## Magnéli phase V5O9
vdW-DF3-opt2 results
volume: 9.9 Å^3/atom
experiment: volume = 10.09 Å³/atom (diffraction)

## tetragonal InCsCl3 in No. 87
HSE results
volume: 33.4 Å^3/atom